{"formula": "K2TiH6", "sg": "P-62m", "xc": "WC", "conduction-band effective mass [m0]": 2.33}
{"formula": "AlB2-type hafnium diboride", "sg": "P6/mmm", "case": "+1.5% uniaxial strain along [11-20]", "xc": "MN12-SX", "density of states within about 0.2 eV of the Fermi energy [states/eV per atom]": 0.085}
{"formula": "Al2B", "sg": "P-3m1", "xc": "OFR2", "density of states within about 0.2 eV of the Fermi energy [states/eV per atom]": 0.271}
{"formula": "As2Se3", "sg": "P-3m1", "case": "at 2 GPa", "experiment": "As2Se3 (amorphous) at ambient pressure: density = 4.6 g/cm³", "xc": "HSE06+D3", "length of lattice vector a [Å]": 3.702, "unit-cell parameter c [Å]": 9.279, "ρ [g/cm³]": 5.831, "mean nearest-neighbour distance [Å]": 2.616, "minimum first-shell distance around Se [Å]": 2.582, "longest center-to-vertex distance in the Se coordination polyhedron [Å]": 2.750}
{"formula": "V2Ni", "sg": "Fmmm", "case": "+2% biaxial strain in the (010) plane", "xc": "r2SCAN", "length of lattice vector a [Å]": 3.303, "b [Å]": 3.747, "unit-cell parameter c [Å]": 11.94, "ρ [g/cm³]": 7.218, "mean nearest-neighbour distance [Å]": 2.497, "minimum first-shell distance around V [Å]": 2.497}
{"formula": "BaInBi", "sg": "P3m1", "xc": "HSE06", "conduction-band effective mass [m0]": 0.18}
{"formula": "MoPt3", "sg": "I4/mmm", "xc": "r2SCAN", "cell volume per atom [A^3/atom]": 15.2}
{"formula": "Ta3Pd2", "sg": "I4/mmm", "case": "+2% biaxial strain in the (001) plane, other dimensions held", "xc": "PBEsol", "lowest optical phonon frequency at Γ (imaginary shown as negative) [cm-1]": 94.39}
{"formula": "α-PbO2-type tin dioxide", "sg": "Pbcn", "case": "+1.8% shear strain between [010] and [100]", "xc": "r2SCAN", "mean nearest-neighbour distance [Å]": 2.033, "minimum first-shell distance around Sn [Å]": 2.028, "longest center-to-vertex distance in the Sn coordination polyhedron [Å]": 2.122}
{"formula": "NiRh3Zr8", "sg": "P422", "xc": "r2SCAN", "density of states within about 0.4 eV of the Fermi energy [states/eV per atom]": 1.179, "maximum phonon frequency at Γ (simulation cell) [cm-1]": 215.6, "excess enthalpy over a mechanical mixture of I4/mcm RhZr2 and I4/mcm NiZr2 [meV/atom]": -3.147}
{"formula": "FePd2Cu", "sg": "P4/mmm", "case": "+1.5% uniaxial strain along [001]", "xc": "PBEsol", "cell volume per atom [A^3/atom]": 13.2}
{"formula": "TaSiAs", "sg": "P4/nmm", "experiment": "volume = 16.03 Å³/atom (diffraction)", "xc": "MACE-MPA-0 (machine-learned potential)", "cell volume per atom [A^3/atom]": 16.2}
{"formula": "AgCu2Sn4", "sg": "R-3m", "xc": "PBEsol", "enthalpy of formation [eV/atom]": -0.03}
{"formula": "BSe (boron monoselenide)", "sg": "R-3m", "xc": "HSE06+D3(BJ)", "theoretical lowest direct band-gap energy E_dir [eV]": 3.960}
{"formula": "CoNiSn4", "sg": "P4/mmm", "xc": "BEEF-vdW", "cell volume per atom [A^3/atom]": 20.7}
{"formula": "D019 Fe3Ga", "case": "+1.6% uniaxial strain along [0001]", "xc": "PBEsol", "net magnetization [μ_B/atom]": 1.61}
{"formula": "AuNi3", "sg": "Pm-3m", "xc": "EAM (force field)", "bulk modulus K [GPa]": 146}
{"formula": "BaCu2O2", "sg": "I41/amd", "case": "+3% shear strain between [100] and [001]", "xc": "sX-LDA", "theoretical lowest direct band-gap energy E_dir [eV]": 2.983}
{"formula": "CaIn2O4 (calcium indate)", "sg": "Cmcm", "xc": "r2SCAN", "enthalpy of formation [eV/atom]": -2.25}
{"formula": "InS (indium monosulfide)", "sg": "Pnnm", "xc": "r2SCAN", "longest center-to-vertex distance in the S coordination polyhedron [Å]": 2.558}
{"formula": "Ti2InO", "sg": "P63/mmc", "xc": "r2SCAN", "lowest optical phonon frequency at Γ (imaginary shown as negative) [cm-1]": 57.32}
{"formula": "Ta2NbRh", "sg": "P4/mmm", "xc": "vdW-DF-cx", "theoretical band gap [eV]": 0.00}
{"formula": "MgZn3Te4", "sg": "P-4m2", "experiment": "MgZn3Te4 (alloy, F-43m): band gap = 2.4 eV (UV-vis-NIR transmittance)", "xc": "GW (G0W0@r²SCAN)", "theoretical lowest direct band-gap energy E_dir [eV]": 2.646}
{"formula": "TaMo", "sg": "Cmmm", "xc": "LAK", "cell volume per atom [A^3/atom]": 17.5}
{"formula": "Ti2PtNiCu2Al2", "sg": "P-4m2", "xc": "PBEsol", "cell volume per atom [A^3/atom]": 13.4}
{"formula": "Al2BP2As", "sg": "P3m1", "xc": "PBEsol", "theoretical band gap [eV]": 0.90}
{"formula": "PbZn2HgSe2Te2", "sg": "Cm", "xc": "v2-sregTM", "harmonic mean of the directional hole effective masses [m0]": 0.707}
{"formula": "Au2SiTe3", "sg": "Cmc21", "xc": "DD-RSH-CAM", "theoretical band gap [eV]": 1.77}
{"formula": "Y3Au2Zn", "sg": "P4/mmm", "xc": "PBEsol", "density of states within about 0.2 eV of the Fermi energy [states/eV per atom]": 0.697, "arithmetic mean of the Voigt and Reuss shear moduli [GPa]": 35.93, "E_Hill [GPa]": 94.38, "c11 [GPa]": 122.5, "c12 [GPa]": 66.97, "c13 [GPa]": 64.07}
{"formula": "CoPd2In2", "sg": "P3m1", "xc": "PBEsol", "ρ [g/cm³]": 9.606, "mean nearest-neighbour distance [Å]": 2.607, "length of lattice vector a [Å]": 4.314, "unit-cell parameter c [Å]": 5.379, "mean radius of the first coordination shell around the palladium site [Å]": 2.760}
{"formula": "Hf4WCr", "sg": "P4/mmm", "xc": "PBEsol+DMFT", "maximum dynamically screened moment of a d shell in the paramagnetic state [μ_B]": 2.693, "largest unscreened (instantaneous) d-shell local moment [μ_B]": 3.148}
{"formula": "NaBaBi", "sg": "F-43m", "experiment": "NaBaBi (P-62m): volume = 36.16 Å³/atom (diffraction)", "xc": "vdW-DF-C09", "cell volume per atom [A^3/atom]": 41.6}